Compound; Space group; System; Theory; Remark; Result; observed
CuZn (10-10) surface; R-3m, No. 166; 4.5 Å thick film; PBE; doubtful; D(E) averaged from about 0.2 eV below to about 0.2 eV above E_F 0.362 states/eV per atom; -
LiAgSe (100) surface; P21, No. 4; 8.2 Å thick film; PBEsol; -; calculated VBM–CBM gap 1.62 eV; -
WGeSi; -; (100) film, about 8 Å thick; PBEsol; -; D(E) averaged from about 0.2 eV below to about 0.2 eV above E_F 0.547 states/eV per atom; -
Ti4H5; P-42m, No. 111; -; PBE; -; "cell parameter a 4.237 Å; c-axis length 4.551 Å"; -
Sb4Se3Te3; -; sheet; PBE; doubtful; VBM depth below vacuum 4.98 eV; -
Ruddlesden–Popper Ba3Zr2O7; -; neutral H interstitial, 24 atoms per supercell, pure elements as reference; LDA; doubtful: it includes the strain energy of another functional's geometry; E_form 1.46 eV; -
CdZnSSe (11-20) surface; P3m1, No. 156; 6.2 Å thick film; revPBE; -; electron affinity (EA) 3.79 eV; -
CsRbGa2S4 (100) surface; C2, No. 5; 17.7 Å thick film; HSE06@PBE; -; electron affinity (EA) 2.20 eV; -
Mg2Zn5O7; R3m; Al substituting for Mg (site 2 of 2), 1 in 6; r2SCAN+rVV10; -; substitution energy -0.02 eV; -
NbS2I2; -; Te replacing I in a sheet, doped with 25% tellurium; LDA; doubtful: the moment doesn't fit the electron count, so bands are partly filled on this k-mesh; "total spin magnetic moment of the cell 0.769 μ_B; largest single-site spin moment (m_max) 0.194 μ_B"; -
HfO2; P42/nmc; (100) surface, 3.6 Å film; WC; doubtful: it includes the strain energy of another functional's geometry; surface formation energy 1.12 J m-2; -
2H-SiC; P63mc; P substituting for C, 1 in 24; PBEsol+D3(BJ); doubtful: it includes the strain energy of another functional's geometry; substitution energy 2.84 eV; -
KBiO3 (potassium bismuthate); R-3c, No. 167; (11-20) surface plane, 12.1 Å thick film; PBE; -; surface formation energy 0.65 J m-2; -
Al2B2PN3; Fmm2, No. 42; -; PBEsol; -; mean P–neighbor distance (4 nearest neighbors) 2.060 Å; -
BiTeI (bismuth telluroiodide); P3m1, No. 156; two-dimensional (2D) nanosheet, 1 ML; LDA; -; harmonic mean of the directional hole effective masses 0.699 m0; -
SnGe2SeTe2; P3m1; (11-20) surface, 8.5 Å film; PBEsol; -; electron affinity (EA) 4.08 eV; -
4H-Ge; P63/mmc; -; PBE; -; "cell parameter a 4.067 Å; c-axis length 13.32 Å; ρ 5.056 g/cm3; average nearest-neighbor distance ⟨d_NN⟩ 2.488 Å; shortest distance between non-H atoms 2.484 Å"; "a = 3.99, c = 13.107 Å (4-layer polytype, powder X-ray diffraction refinement); Ge (fcc, Fd-3m): density 5.32 g/cm³ (293 K)"
ThFe2CSi (100) surface; Cmcm, No. 63; 5.8 Å thick film; PBEsol; -; surface formation energy 2.60 J m-2; -
WMoSe3Te; C2/m; -; vdW-DF2; doubtful: it includes the strain energy of another functional's geometry; formation energy -0.21 eV/atom; -
ordered Hf0.75Zr0.25N; Pm-3m, No. 221; -; PBEsol; -; "D(E) averaged from about 0.4 eV below to about 0.4 eV above E_F 0.302 states/eV per atom; G_Hill 170.8 GPa; E_Hill 427.6 GPa; highest zone-center phonon frequency of the computed cell 537.8 cm-1; formation energy referenced to the Fm-3m phases of ZrN and HfN 2.141 meV/atom; ν (Hill average) 0.252"; -
CoCuAl; F-43m; Cd substituting for Al, 1 in 8; PBEsol; -; "cell parameter a 5.496 Å; ⟨d⟩ from the doped site to its 4 NNs 2.452 Å; atomic volume change ΔΩ/Ω_0 1.735 %"; -
ordered Si0.5Sn0.5; R-3m, No. 166; -; PBEsol; -; "cell parameter a 4.241 Å; c-axis length 41.48 Å"; -
CsSb2S4; P-1, No. 2; neutral Sb vacancy defect (site 2 of 2), 28-atom host supercell; vdW-DF-cx; -; "total spin magnetic moment of the cell 0.995 μ_B; largest single-site spin moment (m_max) 0.198 μ_B"; -
PbSn4Te5; I4/mmm, No. 139; neutral Sn vacancy defect (site 2 of 2), 30 atoms per supercell, pure elements as reference; r2SCAN; -; E_form 1.08 eV; -
Ba2ZrRuO6; Fm-3m, No. 225; -; MACE-MPA-0 (machine-learned potential); -; "G_Hill 81.26 GPa; E_Hill 208.8 GPa; highest zone-center phonon frequency of the computed cell 728.0 cm-1; ν (Hill average) 0.285; longitudinal wave velocity of the polycrystalline aggregate 6.429 km/s; polycrystalline transverse sound velocity 3.525 km/s"; -
InGa2PSbAs; P1, No. 1; -; HSE06@PBE; -; calculated VBM–CBM gap 0.80 eV; -
bcc indium (110) surface; -; 13.2 Å thick film; LDA; -; D(E) averaged from about 0.2 eV below to about 0.2 eV above E_F 0.573 states/eV per atom; -
Bi2InSbTe6; -; neutral Te vacancy defect (next to 4 Bi, 1 In and 1 Sb) in a sheet, 20 atoms per supercell, pure elements as reference; PBE; doubtful; E_form 1.48 eV; -
NbMoS4; P-6m2; Ta substituting for Mo, 1 in 4; PBE+D3(BJ); doubtful; D(E) averaged from about 0.4 eV below to about 0.4 eV above E_F 0.479 states/eV per atom; -
TiNb2N3 (010) surface; Cmcm, No. 63; 15.3 Å thick film; PBEsol; -; WF 3.70 eV; -
Li2CS3; C2/c, No. 15; -; PBE; -; cell volume per atom 20.6 A^3/atom; -
PdCuP; P-62m, No. 189; -; TPSS; -; D(E) averaged from about 0.4 eV below to about 0.4 eV above E_F 0.401 states/eV per atom; -